1. cadmium lead sulfide Cd3PbS4 [Cmmm, #65]: PBEsol density 6.607 g/cm³, mean distance to the nearest neighbour 2.714 Å, lattice constant a 7.825 Å, lattice constant b 11.04 Å, lattice constant c 3.916 Å, mean distance from the Pb site to its 2 nearest neighbours 2.858 Å
2. FeB-type manganese monoboride [Pnma, #62]: PBE density 6.553 g/cm³, mean distance to the nearest neighbour 1.982 Å, lattice constant a 5.440 Å, lattice constant b 2.980 Å, lattice constant c 4.110 Å, mean distance from the Mn site to its 7 nearest neighbours 2.177 Å [observed: density 6.2 g/cm³ (288 K), a = 5.563, b = 2.977, c = 4.147 Å (300 K, diffraction, on the paper's own axes)]
3. LiYHfZrO6 [I-4, #82]: PBE density 5.902 g/cm³, mean distance to the nearest neighbour 2.153 Å, lattice constant a 5.600 Å, lattice constant c 8.283 Å, mean distance from the Y site to its 4 nearest neighbours 2.300 Å
4. sodium silver bromide NaAgBr2 [P4/mmm, #123]: PBEsol density 5.031 g/cm³, mean distance to the nearest neighbour 2.882 Å, lattice constant a 4.080 Å, lattice constant c 5.763 Å, mean distance from the Br site to its 6 nearest neighbours 2.884 Å
5. Ge2HfTiO6 [P4/mmm, #123]: PBEsol density 6.270 g/cm³, mean distance to the nearest neighbour 2.093 Å, lattice constant a 3.973 Å, lattice constant c 7.847 Å, mean distance from the Ge site to its 12 nearest neighbours 2.799 Å
6. Sn2BiTaO6 [Pmm2]: r2SCAN+rVV10 density 7.470 g/cm³, mean distance to the nearest neighbour 2.057 Å, lattice constant a 3.854 Å, lattice constant b 7.941 Å, lattice constant c 5.254 Å, mean distance from the Sn site to its 6 nearest neighbours 2.514 Å
7. NiAs-type palladium antimonide: PBEsol density 9.407 g/cm³, mean distance to the nearest neighbour 2.740 Å, lattice constant a 4.086 Å, lattice constant c 5.571 Å, mean distance from the Pd site to its 8 nearest neighbours 2.751 Å [observed: density 9.41 g/cm³ (sudburyite, calculated from X-ray cell), a = 4.078, c = 5.593 Å (NiAs type, 298 K)]
8. RuWO5 [P4/nmm]: PBEsol density 4.173 g/cm³, mean distance to the nearest neighbour 1.810 Å, lattice constant a 5.171 Å, lattice constant c 10.86 Å